DFT results

Compound  Space group  System  experimental value  Functional  Remark  Highest optical phonon frequency at Γ [cm^-1]
NbSe2IBr  P-1  -  -  r2SCAN+D3(BJ)  without LO-TO splitting  344
Au2BrI  P-421m  at 0.5 GPa  -  r2SCAN+D3(BJ)  without LO-TO splitting  230
B1 titanium carbide  -  uniaxial strain ε = +2% along [111]  -  PBEsol  without LO-TO splitting  548
Ge2O  P-3m1  -  -  HISS  without LO-TO splitting  245
tetragonal Ag2 Ca1 Mg2  I4/mmm, No. 139  biaxially strained by +1% in the (100) plane  -  HSE06  doubtful: the k-mesh, or the interpolation on it, may be too coarse; without LO-TO splitting  274
Cd4Zn3S5Te2  R3m  +0.5% biaxial strain in the (0001) plane  -  r²SCAN  without LO-TO splitting  326
orthorhombic Co3 Cu1 Ti4  Pmmm, No. 47  -  -  PBEsol  without LO-TO splitting  305
rhombohedral B4 Ga1 N4 P1  R3m, No. 160  -  -  PBEsol  without LO-TO splitting  1116
rhombohedral Al4 Cu1 Ir2  R-3m, No. 166  shear strain of +0.75% between the [1-100] and [11-20] directions  -  r²SCAN  without LO-TO splitting  368
rhombohedral AGSe (AgGaSe2)  R-3m, No. 166  -  AgGaSe2 (I-42d): highest zone-centre phonon = 254.8 cm⁻¹ (Raman scattering)  PBEsol  without LO-TO splitting  196
trigonal Al2 Mg2 S2 Se3  P-3m1, No. 164  uniaxial strain ε = -3% along [1-100]  -  rVV10  without LO-TO splitting  549
monoclinic Ge7 Si1  Cm, No. 8  shear strain of +2.25% between the [100] and [010] directions  -  GFN1-xTB (tight binding)  without LO-TO splitting  311